monoclinic Ag2CdSiSSe3 (Cm) by MACE-MPA-0 (machine-learned potential) -> cell volume per atom 25.8 Å³ per atom
orthorhombic SnSSe (Ima2), Ima2 order with 71% unlike pairs by r2SCAN+D3(BJ) -> cell volume per atom 31.2 Å³ per atom
Ti3V2N4 (C2/m), at 16 GPa by GFN1-xTB (tight binding) -> cell volume per atom 8.3 Å³ per atom
triclinic Bi2SO5 (P1) by SevenNet-l3i5 (machine-learned potential) -> cell volume per atom 15.0 Å³ per atom
WNi5PtCu5 (Cm) by DFT (r2SCAN) -> cell volume per atom 11.7 Å³ per atom
A15 V3Ir (Pm-3n) by DFT (r2SCAN) -> cell volume per atom 13.5 Å³ per atom; vs experiment: volume = 13.70 Å³/atom (diffraction)
tetragonal PbZnSe2 (P4/mmm) by DFT (PBEsol) -> cell volume per atom 23.7 Å³ per atom
hexagonal Cu3Sn (P63/mmc), +2.4% biaxial strain in the (11-20) plane by PET-MAD-S 1.6 (machine-learned potential) -> cell volume per atom 14.4 Å³ per atom; vs experiment: unstrained Cu3Sn (Cmcm): volume = 14.29 Å³/atom (293 K, diffraction)
tetragonal Hf4AuIn3 (I4/mmm) by PET-OMat-S (machine-learned potential) -> cell volume per atom 21.0 Å³ per atom
MnFe3Ni12 (P4/mmm) by HISS -> cell volume per atom 11.3 Å³ per atom
Pb2CN2Cl2 (C2/m) by MACE-MPA-0 (machine-learned potential) (remark: doubtful: it relaxed to a cell whose proportions differ from the given one's by over 8%) -> cell volume per atom 22.7 Å³ per atom
cubic K2TeCl6 by DFT (PBEsol) (remark: doubtful) -> cell volume per atom 28.4 Å³ per atom; vs experiment: volume = 28.96 Å³/atom (diffraction)
rhombohedral Cs2Pb2AsP (R3m) by DFT (PBEsol) -> cell volume per atom 35.6 Å³ per atom
Ti3Pt4 (I4/mmm) by DFT (PBEsol) -> cell volume per atom 15.6 Å³ per atom
tetragonal MgRh4Al3 (P4/mmm) by PET-MAD-S 1.6 (machine-learned potential) -> cell volume per atom 13.5 Å³ per atom
trigonal Ba2EuSb2 (P-3m1) by DFT (r2SCAN) -> cell volume per atom 42.2 Å³ per atom
rhombohedral CS2 (R-3c), at 1 GPa by HSE06+D3 -> cell volume per atom 25.4 Å³ per atom
triclinic Ti2SnSi3C6 (P1) by DFT (PBEsol) -> cell volume per atom 12.1 Å³ per atom
PtMo2Se2Te4 (P-6m2), +2% biaxial strain in the (0001) plane by r2SCAN+rVV10 -> cell volume per atom 26.0 Å³ per atom
monoclinic Rh4Ni3 (Cm), at 7.5 GPa by SevenNet-0 (machine-learned potential) -> cell volume per atom 12.7 Å³ per atom
C2H2N2S2 (Pbca) by r2SCAN+D3(BJ) -> cell volume per atom 14.0 Å³ per atom; vs experiment: volume = 14.53 Å³/atom (296 K, diffraction)
triclinic C12H4F4Cl2O2 (P-1) by r2SCAN+D3(BJ) -> cell volume per atom 12.4 Å³ per atom
cubic Cr3Co (Pm-3n), +0.8% uniaxial strain along [001] by DFT (r2SCAN) (remark: doubtful) -> cell volume per atom 11.2 Å³ per atom
orthorhombic Sc8AsP5Te2 (Immm) by SevenNet-l3i5 (machine-learned potential) -> cell volume per atom 20.6 Å³ per atom
tetragonal In2SbAs (P-4m2), -0.5% uniaxial strain along [110] by DFT (PBEsol) -> cell volume per atom 31.4 Å³ per atom
tetragonal Sc5RhPd4 (P4/mmm), +1% biaxial strain in the (100) plane by DFT (PBEsol) -> cell volume per atom 17.4 Å³ per atom
rhombohedral CoPd2PtSe6 (R-3) by DFT (PBEsol) -> cell volume per atom 18.6 Å³ per atom
MoPd3 (P63/mmc) by DFT (r2SCAN) -> cell volume per atom 14.9 Å³ per atom
1T-SiTe2 (P-3m1) by DFT-LDA -> cell volume per atom 26.7 Å³ per atom
trigonal TiWNbC3 (P3m1) by mBEEF -> cell volume per atom 10.4 Å³ per atom
orthorhombic MoPSb (Cmc21), -1.6% biaxial strain in the (100) plane by DFT (r2SCAN) -> cell volume per atom 17.6 Å³ per atom
tetragonal Cu2In5GaP4S4 (I-42m) by DFT (r2SCAN) -> cell volume per atom 22.7 Å³ per atom